Crystal; Symmetry; Case; experiment; Method; Remark; Result
cuprite Cu2O; -; -; band gap 2.17 eV (cuprite); PBE0; -; computed smallest direct gap 2.809 eV
BaSrTi2O6; Fm-3m, #225; -1.5% (001) biaxial strain; -; LDA; -; "density 5.910 g/cm³; mean distance to the nearest neighbour 2.095 Å; shortest distance from Ti to its first shell of neighbours 1.925 Å; longest distance from Ti to its first shell of neighbours 1.974 Å; strain normal to the (001) plane 1.005 %"
WRe3O12; Pmm2, #25; -; -; rVV10; -; formation energy -1.8 eV per atom
Sn2GeSi5; Pm, #6; +1.5% (100) biaxial strain; -; PBEsol; -; volume 25 Å³ per atom
Mo2S3Se; -; isolated sheet; -; HSE06@PBE; -; computed smallest direct gap 2.079 eV
CaCrO3; Pm-3m; at 2.5 GPa; -; PBEsol; doubtful; spin polarisation near the Fermi level 83.25 %
MnCoPdNi; Pmm2; -; -; PBE; -; net magnetic moment 1.6 μB per atom
Bi2Te2Se; -; isolated sheet, both in-plane lattice constants changed by +0.75%; -; PBE+D3; -; electron affinity 4.6 eV
AsGaN2; P3m1, #156; -; -; PBEsol; -; lowest optical phonon at the zone centre (negative if imaginary) 68.71 cm⁻¹
monoclinic GeP; -; -; band gap 0.9 eV; HSE06; -; computed smallest direct gap 1.033 eV
CoPtSi2; P2_1, #4; +1.5% (010) biaxial strain; -; PBE; -; volume 13 Å³ per atom
SrSc2TiO6; R32, #155; -; -; HSE06; -; computed smallest direct gap 3.724 eV
B3AsSb2; P3m1; -; -; HSE06@PBE; -; computed band gap 1.1 eV
InGaAs2; P3m1, #156; -; -; PBE+D3(BJ); -; formation energy -0.2 eV per atom
Mg2GeO4; P-3m1, #164; -; Mg2GeO4 (orthorhombic, Pnma): density 4.02 g/cm³; r2SCAN; -; "lattice constant a 5.981 Å; lattice constant c 4.940 Å; density 4.019 g/cm³; mean distance to the nearest neighbour 1.849 Å; shortest distance from O to its first shell of neighbours 1.736 Å; longest distance from O to its first shell of neighbours 1.783 Å"
Li2FeO3; Cmc2_1, #36; +2% (100) biaxial strain; -; PET-OMat-S (machine-learned potential); -; "energy relative to the unstrained cell 3.879 meV/atom; mean in-plane stress, positive in tension 2.695 GPa"
LaBiAl2O6; P4/nbm, #125; -; -; PBE; -; mean electron effective mass 0.60 electron masses
B4N3As; Pmm2, #25; -; -; PBE+D3(BJ); -; "density 3.062 g/cm³; mean distance to the nearest neighbour 1.530 Å; lattice constant a 2.709 Å; lattice constant b 6.628 Å; lattice constant c 4.839 Å; mean distance from the As site to its 3 nearest neighbours 1.778 Å"
Al2Se2ClBr; Pmm2, #25; +2.4% biaxial strain parallel to (001), zero out-of-plane strain; -; PBE+D3(BJ); -; "lowest optical phonon at the zone centre (negative if imaginary) 70.22 cm⁻¹; mean electronic relative permittivity 5.566; long-wavelength refractive index (mean over directions) 2.359"
In2Ga2NAs3; Pm, #6; +1% biaxial strain parallel to (100), zero out-of-plane strain; -; HSE06; -; computed smallest direct gap 0.331 eV
MoS2; -; isolated sheet, both in-plane lattice constants changed by +2.4%; -; PBE; -; "energy relative to the unstrained cell 16.84 meV/atom; mean in-plane stress, positive in tension 3.640 N/m"
RuTiCl6; -; isolated sheet; -; AM05; -; ionization potential 5.6 eV
Ga5AlAs6; R3, #146; -; -; PET-MAD-S 1.6 (machine-learned potential); -; "shear modulus (Hill average) 40.15 GPa; Young's modulus (Hill average) 100.0 GPa; elastic constant C11 124.6 GPa; elastic constant C12 43.14 GPa; elastic constant C13 27.56 GPa; elastic constant C33 144.9 GPa"
wurtzite InN; P6_3mc, #186; -; -; PET-OMAD-S (machine-learned potential); -; lowest optical phonon at the zone centre (negative if imaginary) 79.89 cm⁻¹